{"formula": "hexagonal YInO3", "sg": "P63cm", "case": "r2SCAN-D4 optimized structure", "xc": "r²SCAN", "remark": "of the electrons alone, at long wavelengths", "refractive index (RI)": 2.01, "optical birefringence": 0.0274}
{"formula": "Magnéli phase V4O7", "lab value": "volume = 9.82 Å³/atom (diffraction)", "xc": "PBE+D3", "mean atomic volume [Å³ per atom]": 10.0}
{"formula": "stannite-type Cu2CoSnS4", "xc": "HSE06+D3", "remark": "D3 may have made this false", "formation energy from the elements [eV per atom]": -0.56}
{"formula": "LaCuOSe", "sg": "P4/nmm", "xc": "r2SCAN+rVV10", "binding energy per atom relative to free atoms [eV per atom]": 5.73}
{"formula": "Ag2VI3O11", "sg": "Pbca", "xc": "RPBE", "remark": "it relaxed far from the starting structure", "mean atomic volume [Å³ per atom]": 21.7}
{"formula": "orthorhombic K2PdSe10", "sg": "Pbam", "xc": "RPBE", "remark": "it relaxed far from the starting structure", "formation energy from the elements [eV per atom]": -0.38}
{"formula": "(NH4)6Sb4(SO4)3F12", "sg": "P3", "xc": "r²SCAN", "remark": "of the electrons alone, at long wavelengths", "refractive index (RI)": 1.59, "optical birefringence": 0.00998}
{"formula": "alpha-USi2", "lab value": "formation enthalpy = -131 kJ/mol, or -0.451 eV/atom (direct-reaction calorimetry)", "xc": "B3LYP", "formation energy from the elements [eV per atom]": -0.45}
{"formula": "FeGe2", "sg": "I4/mcm", "lab value": "ordered moment = 1.2 μB (tetragonal Al2Cu type, for Fe)", "xc": "rVV10", "spin magnetic moment of Fe [Bohr magnetons]": 1.42}
{"formula": "pyrite-type OsS2", "sg": "Pa-3", "case": "at the r2SCAN geometry", "lab value": "optical gap = 2.0 eV (300 K, direct)", "xc": "QSGW", "theoretical bandgap energy [eV]": 0.97}
{"formula": "cubic Cs2KMnF6", "xc": "HSE", "spin magnetic moment of Mn [Bohr magnetons]": 3.30}
{"formula": "HgCl", "sg": "I4/mmm", "lab value": "volume = 27.35 Å³/atom (diffraction)", "xc": "r2SCANh", "mean atomic volume [Å³ per atom]": 28.4}
{"formula": "monoclinic TaCl5", "sg": "C2/m", "xc": "optB86b-vdW", "lattice parameter a [Å]": 18.319, "length of lattice vector b [Å]": 17.776, "unit-cell edge length c [Å]": 5.813, "unit-cell angle β [deg]": 90.50}
{"formula": "cubic RuO2", "sg": "Pa-3", "lab value": "RuO2 (P42/mnm): volume = 10.45 Å³/atom (diffraction)", "xc": "LAK", "mean atomic volume [Å³ per atom]": 10.0}
{"formula": "B2 TiOs", "sg": "Pm-3m", "lab value": "volume = 14.61 Å³/atom (diffraction)", "xc": "AM05", "mean atomic volume [Å³ per atom]": 14.3}
{"formula": "cubic HoIr", "sg": "Pm-3m", "lab value": "volume = 19.36 Å³/atom (diffraction)", "xc": "RPBE", "mean atomic volume [Å³ per atom]": 20.3}
{"formula": "cubic Ag2WO4", "lab value": "band gap = 3.21 eV (powder, diffuse reflectance)", "xc": "HSEsol", "theoretical minimum direct band gap [eV]": 3.20}
{"formula": "orthorhombic SbSeI", "sg": "Pnma", "xc": "revPBE+D3", "theoretical minimum direct band gap [eV]": 1.40}
{"formula": "chalcopyrite CdSnAs2", "sg": "I-42d", "lab value": "formation enthalpy = -60.7 kJ/mol", "xc": "HSE", "formation energy from the elements [eV per atom]": -0.19}
{"formula": "hexagonal Y5Pb3", "sg": "P63/mcm", "xc": "rVV10", "mean atomic volume [Å³ per atom]": 29.9}
{"formula": "cubic Co2MnSn", "sg": "Fm-3m", "lab value": "volume = 13.57 Å³/atom (diffraction)", "xc": "GGA-PBEsol", "mean atomic volume [Å³ per atom]": 12.8}
{"formula": "layered perovskite Sr2RuO4", "lab value": "volume = 13.60 Å³/atom (diffraction)", "xc": "vdW-DF-cx", "mean atomic volume [Å³ per atom]": 13.4}
{"formula": "monoclinic Ba2GaSe4", "sg": "P21/c", "case": "at the r2SCAN+rVV10 geometry", "lab value": "band gap = 1.63 eV (UV/vis/NIR diffuse reflectance)", "xc": "r2SCAN+rVV10 with independent particles and HSE06's gap, where absorption reaches 1 per μm", "theoretical optical gap [eV]": 1.96}
{"formula": "monoclinic Sr2YTaO6", "sg": "P21/c", "xc": "RPBE", "remark": "of the electrons alone, at long wavelengths", "refractive index (RI)": 2.08, "optical birefringence": 0.0102}
{"formula": "HgIn2Se4", "sg": "I-4", "case": "on the r2SCAN+rVV10 structure", "lab value": "band gap = 1.58 eV (experimental column of Table 2)", "xc": "an optimally tuned hybrid with spin-orbit coupling", "theoretical minimum direct band gap [eV]": 1.53}
{"formula": "orthorhombic RbTiO(PO4)", "sg": "Pna21", "xc": "revTPSS", "formation energy from the elements [eV per atom]": -2.63}
{"formula": "CsCl-type YCu", "lab value": "formation enthalpy = -39 kJ/mol", "xc": "r2SCAN+rVV10", "formation energy from the elements [eV per atom]": -0.21}
{"formula": "wurtzite BeO", "sg": "P63mc", "lab value": "a = 2.7, c = 4.39 Å (hexagonal)", "xc": "r²SCAN", "lattice parameter a [Å]": 2.692, "unit-cell edge length c [Å]": 4.372}
{"formula": "monoclinic CuO", "sg": "C2/c", "lab value": "volume = 10.13 Å³/atom (diffraction)", "xc": "GGA-PBEsol", "mean atomic volume [Å³ per atom]": 10.7}
{"formula": "beta-CdP2", "sg": "P43212", "case": "r2SCAN-D4 optimized structure", "lab value": "refractive index = 3.422 (single crystal, at 632.8 nm, in the basal plane, 293 K)", "xc": "r²SCAN", "remark": "of the electrons alone, at long wavelengths", "refractive index (RI)": 2.99, "optical birefringence": 0.0952}
{"formula": "half-Heusler YNiSb", "xc": "r2SCAN+rVV10", "formation energy from the elements [eV per atom]": -1.00}
{"formula": "monoclinic Tl2SnS3", "sg": "C2/m", "lab value": "volume = 27.15 Å³/atom (diffraction)", "xc": "HSE", "mean atomic volume [Å³ per atom]": 29.2}